Calculated properties

Q: What does DFT-HSE06 give for ordered CsAuSe1.5S0.5 [Amm2, orthorhombic]?
A: The volume is 32.7 Å3/atom.

Q: What does DFT-r2SCAN give for Ge3SSe2 [C2/c, monoclinic]?
A: The volume is 21.4 Å3/atom.

Task: estimate the DFT-PBEsol result for BeCu2GeTeSe3 [P1, triclinic].
Answer: S-wave velocity of the polycrystalline material 2.416 km/s and Debye temperature from elastic constants 290.6 K

Task: estimate the DFT-PBEsol result for chalcopyrite MgSiP2.
Answer: stiffness matrix element C44 50.03 GPa, polycrystalline Poisson's ratio ν (Hill average) 0.315, longitudinal acoustic velocity (polycrystalline average) 7.188 km/s, S-wave velocity of the polycrystalline material 3.739 km/s and Debye temperature from elastic constants 453.6 K

Task: estimate the DFT-r2SCAN result for ordered In0.6Al0.4As0.6P0.4 [R3m, rhombohedral].
Answer: volumetric mass density 4.532 g cm⁻³, average distance from each atom to its closest neighbor 2.496 angstrom, length of lattice vector a 4.136 angstrom, c 50.84 angstrom and mean distance between the phosphorus site and the 4 closest atoms 2.501 angstrom

Task: estimate the DFT-PBEsol result for RbTaOIBr3 [P1, triclinic] (remark: doubtful).
Answer: conduction-band effective mass 1.41 mₑ

Q: What does DFT-PBEsol give for HfNbBN [R3m, rhombohedral]?
A: The room-temperature resistivity is 26.7 micro-ohm cm.

Q: What does DFT-r2SCAN give for Sr2NbO4 [I4/mmm] (+1% uniaxial strain along [110])?
A: The volume is 14.6 Å3/atom.

Q: What does DFT-r2SCAN give for ZrVW4 [F-43m, cubic]?
A: The volumetric mass density is 13.89 g cm⁻³, the average distance from each atom to its closest neighbor is 2.796 angstrom, the length of lattice vector a is 7.486 angstrom and the mean distance between the vanadium site and the 16 closest atoms is 3.138 angstrom.

Task: estimate the PET-OMat-S (machine-learned potential) result for NaInS2 [P-3m1].
Answer: volume 21.8 Å3/atom
As measured, NaInS2 (R-3m) has a volume of 20.76 Å³/atom (diffraction).

Task: estimate the DFT-PBEsol result for MoVC2 [P63/mmc, hexagonal] (remark: without LO-TO splitting).
Answer: highest phonon wavenumber at q = 0 (without LO–TO splitting) 720 cm^-1

Task: estimate the MACE-MPA-0 (machine-learned potential) result for OsAu5 [Cmmm, orthorhombic].
Answer: lowest ω_opt(Γ) (< 0 if imaginary) 68.19 cm^-1

Task: estimate the DFT-r2SCAN result for MgHgCd2Te4 [Cm].
Answer: volume 35.0 Å3/atom

Q: What does r2SCAN+rVV10 give for WSn3S5Se3 [Pm] (remark: without LO-TO splitting)?
A: The highest phonon wavenumber at q = 0 (without LO–TO splitting) is 377 cm^-1.

Task: estimate the DFT-PBEsol result for LiMnBr4 [I-4, tetragonal].
Answer: volume 29.6 Å3/atom

Task: estimate the DFT-HSE06 result for Cs3KCu3Ag [Pmm2, orthorhombic].
Answer: theoretical band gap Eg 0.00 eV

Task: estimate the DFT-r2SCAN result for ordered CaLaAl0.5Ga1.5Si2 [Cm, monoclinic].
Answer: DOS within ~0.4 eV of EF 0.388 states/eV per atom, max. Γ phonon freq. (computed cell) 464.4 cm^-1 and ΔH_mix relative to CaLaAl2Si2 (P-3m1) and CaLaGa2Si2 (P-3m1) 1.032 meV per atom

Task: estimate the DFT-PBEsol result for As2SiO5 [Cmc21, orthorhombic] (remark: doubtful).
Answer: length of lattice vector a 17.05 angstrom

Q: What does DFT-PBEsol give for TiTaNbIr [F-43m, cubic]?
A: The stiffness matrix element C44 is 86.35 GPa, the polycrystalline Poisson's ratio ν (Hill average) is 0.315, the longitudinal acoustic velocity (polycrystalline average) is 5.140 km/s, the S-wave velocity of the polycrystalline material is 2.671 km/s and the Debye temperature from elastic constants is 354.5 K.

Task: estimate the rVV10 result for InGaAl3Sb5 [Imm2].
Answer: conduction-band effective mass 0.04 mₑ

Task: estimate the rev-vdW-DF2 result for Ba2AgAu4Sb3 [P-4m2].
Answer: DOS within ~0.2 eV of EF 0.287 states/eV per atom

Task: estimate the PET-OMat-S (machine-learned potential) result for CoAsS [Pmn21, orthorhombic].
Answer: volume 15.0 Å3/atom
Measurements on CoAsS (Pca21) find a volume of 14.49 Å³/atom (diffraction).

Task: estimate the DFT-PBEsol result for ordered Hf0.5Zr1.5Pd [P4mm, tetragonal].
Answer: DOS within ~0.4 eV of EF 0.706 states/eV per atom

Task: estimate the r2SCAN+rVV10 result for VMnF6 [R-3, rhombohedral] (remark: not the ground state).
Answer: heat of formation -3.07 eV atom⁻¹

Task: estimate the DFT-PBEsol result for KRbNaBiF6 [F-43m].
Answer: hole conductivity effective mass (directional harmonic mean) 5.146 mₑ

Task: estimate the DFT (LDA) result for CsHgSb [R3m, rhombohedral].
Answer: DOS within ~0.2 eV of EF 0.071 states/eV per atom

Q: What does DFT-PBEsol give for LiCd2AlSe4 [I-42m, tetragonal]?
A: The Debye temperature from elastic constants is 210.7 K.

Task: estimate the optB88-vdW result for Co2Fe3 [C2/m] (+2.4% biaxial strain in the (001) plane).
Answer: theoretical band gap Eg 0.00 eV

Task: estimate the DFT-HSE06 result for YCuZnAl2 [I4mm, tetragonal].
Answer: DOS within ~0.2 eV of EF 0.322 states/eV per atom, Voigt–Reuss–Hill shear modulus 51.56 GPa, Hill Young's modulus EH 129.6 GPa, stiffness matrix element C11 165.8 GPa, stiffness matrix element C12 29.04 GPa and stiffness matrix element C13 69.81 GPa

Task: estimate the DFT-PBEsol result for WTi5C4Si2 [P3m1, trigonal].
Answer: stiffness matrix element C33 384.1 GPa, stiffness matrix element C44 182.5 GPa, polycrystalline Poisson's ratio ν (Hill average) 0.213, longitudinal acoustic velocity (polycrystalline average) 8.136 km/s, S-wave velocity of the polycrystalline material 4.911 km/s and Debye temperature from elastic constants 712.3 K

Q: What does DFT-r2SCAN give for rhombohedral BiAlO3 [R3c] (+2.4% biaxial strain in the (11-20) plane, other dimensions held)?
A: The strain energy Es is 11.21 meV per atom and the ⟨σ∥⟩ (tension positive) is 6.228 GPa.

Q: What does DFT-r2SCAN give for LaAs2P [Pm, monoclinic]?
A: The volume is 23.8 Å3/atom.